Calculated properties

When CoSn in No. 166 is calculated with r²SCAN, the bulk modulus is 62 GPa. We ran r²SCAN on In₂WN₄ in No. 144 and found that its magnetic moment is 0.00 μB per atom. When BiScO₂ in No. 2 is calculated with r2SCAN+rVV10, the density is 6.31 g/cm³, the energy above competing phases is 97 meV/atom and the cohesive energy is 5.74 eV/atom. We ran r²SCAN on Ba₂Fe₃O₇ in No. 113 and found that its bulk modulus is 79 GPa. When In4C in P-3 is calculated with r²SCAN, the magnetic moment is 0.00 μB per atom. When the (110) Co₃Ni₂₄Ge₅ surface in No. 221 is calculated with r²SCAN, the surface energy is 2.20 J/m². We ran r2SCAN+rVV10 on TiRu₂O₇ in No. 20 and found that its formation energy is -1.76 eV per atom. When Li₉Ca₂AlNF₁₃ in No. 107 is calculated with r²SCAN, the formation energy is -3.26 eV per atom. We ran r²SCAN on MgZn3O4 in Cm and found that its volume is 11.8 Å³ per atom. We ran r2SCAN+U on Mn₃O₄F₂ in No. 136 and found that its formation energy is -2.13 eV per atom. We ran r2SCAN+rVV10 on zinc-blende aluminum nitride and found that its bulk modulus is 212 GPa. In experiments on AlN (wurtzite, P63mc), the bulk modulus is 211 GPa. When W2MoN6 in R32 is calculated with r²SCAN, the volume is 9.5 Å³ per atom. We ran r2SCAN+rVV10 on CoFeSe3 in Pmn21 and found that its density is 6.32 g/cm³, its energy above competing phases is 123 meV/atom, its cohesive energy is 3.86 eV/atom and its states at Fermi level is 0.37 per eV per atom. We ran r2SCAN+rVV10 on MgSe in I-43m and found that its shear modulus is 7 GPa and its Young's modulus is 19 GPa. We ran r2SCAN+rVV10 on TaO₂(NO₃) in No. 15 and found that its formation energy is -1.65 eV per atom. We ran r²SCAN on PtIr₂O₆ in No. 136 and found that its size of the spin polarisation at Fermi level is 17 %. We ran r²SCAN on TlSe-type thallium indium disulfide and found that its volume is 26.1 Å³ per atom. Experimentally, TlInS2 (P63/mmc) has a volume of 23.43 Å³/atom (diffraction). We ran r²SCAN on Mg6Ti8N7 in R-3m and found that its density is 3.76 g/cm³, its energy above competing phases is 45 meV/atom, its cohesive energy is 5.17 eV/atom and its states at Fermi level is 0.40 per eV per atom. When Mn2Fe3Al3 in Immm is calculated with r²SCAN, the volume is 13.1 Å³ per atom. We ran AFQMC on cohesion (against r2SCAN+rVV10) on AgAuS in No. 11 and found that its correction by AFQMC to the cohesive energy is -0.22 eV per atom. We ran r²SCAN on CrCoIrPdPtZn3 in Pmma and found that its density is 12.45 g/cm³, its energy above competing phases is 51 meV/atom, its cohesive energy is 4.04 eV/atom and its states at Fermi level is 0.30 per eV per atom. When Zn₇Fe₂₂O₄₀ in No. 1 is calculated with r2SCAN+U, the energy above competing phases is 23 meV/atom. When KNiO₂ in No. 12 (double counting: following, bands: r2scan, kelvin: 600) is calculated with r2SCAN+DMFT at 600 K, paramagnetic, the paramagnet's gap by DMFT is 1.2 eV. When BaSnSb₂S₆ in No. 9 is calculated with r²SCAN, the formation energy is -0.70 eV per atom. We ran r²SCAN on CaIrO₄ in No. 13 and found that its formation energy is -1.63 eV per atom. We ran r2SCAN+rVV10 on ZrSeF2 in P4/nmm and found that its density is 5.46 g/cm³, its energy above competing phases is 83 meV/atom and its cohesive energy is 5.67 eV/atom. We ran HSEsol on Ge5Si3O16 in Cmmm and found that its calculated least direct gap is 5.16 eV, its density is 5.71 g/cm³ and its energy above competing phases is 48 meV/atom. When RhSbTe in P213 is calculated with r²SCAN, the calculated least direct gap is 0.78 eV and the calculated band gap with spin-orbit coupling is 0.52 eV. We ran r²SCAN on Ba₂CoN in No. 140 and found that its magnetic moment is 0.00 μB per atom. When Mn₃TiTe₄ in No. 215 (double counting: fixed, bands: pbesol, kelvin: 600) is calculated with PBEsol+DMFT at 600 K with a fixed double counting, the magnetic ions' share of the states at the poorer edge of the gap by DMFT, taken as 0 if there is no gap or a wide band sets it is 0.00 % and the mean lasting moment of the Mn atoms by DMFT is 4.31 μB. We ran r2SCAN+U+rVV10 on Co₂ClF₃ in No. 84 and found that its volume is 13.4 Å³ per atom. When the (116) surface of Fe5Ga2Al in I4/mmm is calculated with r²SCAN, the surface energy is 1.83 J/m².